Ge1 Hg1 Rb2 Se4 in I-42m, no. 121, -0.5% isotropic strain within the (100) plane
functional: r2SCAN
atomic volume: 30.0 Å^3/atom

AuSbAs in P3m1
functional: optB86b-vdW
atomic volume: 22.2 Å^3/atom

CuIn2 in Fm-3m
functional: r2SCAN-L
atomic volume: 21.3 Å^3/atom

Al1 O4 V1 in Cmcm, no. 63
functional: PET-OMAD-S (machine-learned potential)
atomic volume: 10.8 Å^3/atom

K3AlGa2Sb3H3 in Cm
functional: PBEsol
atomic volume: 25.2 Å^3/atom

Sr2CuO2Cl in R-3m
functional: PBEsol
atomic volume: 20.9 Å^3/atom
experiment: Sr2CuO2Cl (P3121): volume 21.34 Å³/atom (diffraction)

Cd4 Mg1 Te5 in R3m, no. 160, +1.5% uniaxial deformation along [1-100]
functional: HSE06
atomic volume: 35.2 Å^3/atom

Ba1 Co1 Cu1 Ir1 in Cm, no. 8
functional: HISS
remark: doubtful
atomic volume: 22.5 Å^3/atom

Lu1 Mn2 Si2 in I4/mmm, no. 139
functional: r2SCAN
remark: doubtful
atomic volume: 15.2 Å^3/atom

FeSi-type CoSi, -1.2% uniaxial deformation along [110]
functional: LDA
atomic volume: 10.3 Å^3/atom

Ag2 B2 S1 Se3 in C2, no. 5
functional: TM
atomic volume: 17.7 Å^3/atom

Mg3 Rh4 Ti1 in P4/mmm, no. 123
functional: r2SCAN+D3(BJ)-ATM
atomic volume: 14.5 Å^3/atom